rhombohedral Ca3MoO6 (R-3) | DD-r²SCANH | calculated widest gap near the Fermi level: 5.143 eV | calculated gap between filled and empty levels: 5.143 eV
tetragonal RaCdSbF (P4/nmm) | DD-RSH-CAM | calculated widest gap near the Fermi level: 0.982 eV | calculated gap between filled and empty levels: 0.982 eV
Th3P4-type Hf3N4 | DFT-HSE06 | calculated widest gap near the Fermi level: 1.953 eV | calculated gap between filled and empty levels: 1.953 eV [measured: band gap 2.05 eV (soft X-ray absorption and emission spectroscopy)]
B-V2O5 (C2/c), substitutional Bi on the vanadium site, sublattice concentration 1/8 | DD-RSH-CAM | calculated widest gap near the Fermi level: 3.125 eV | calculated gap between filled and empty levels: 3.125 eV [measured: undoped V2O5 (layered bulk V2O5, Pmmn): optical gap 2.35 eV (optical measurement from earlier literature)]
monoclinic Cd2SnBr6 (C2/m), substitutional In on the Cd site, sublattice concentration 1/8 | rVV10 | calculated widest gap near the Fermi level: 0.983 eV | calculated gap between filled and empty levels: 0.106 eV
stannite Cu2CdGeSe4, substitutional Ga on the Ge site, sublattice concentration 1/4 | DFT-HSE06 (remark: doubtful) | calculated widest gap near the Fermi level: 0.897 eV [measured: undoped Cu2CdGeSe4 (α, stannite type, I-42m): band gap 1.29 eV]
post-titanite CaGe2O5, substitutional vanadium on the Ge site (6-fold site), sublattice concentration 1/8 | TPSSh (remark: doubtful) | calculated widest gap near the Fermi level: 2.417 eV
geikielite (MgTiO3) (R-3), In substituting for Ti, 1 in 8 | DFT-HSE06 | calculated widest gap near the Fermi level: 4.566 eV | calculated gap between filled and empty levels: 0.000 eV | net spin moment of the cell: 1 μB | largest spin moment on one atom: 0.207 μB [measured: undoped MgTiO3 (R-3): band gap 3.7 eV (298 K)]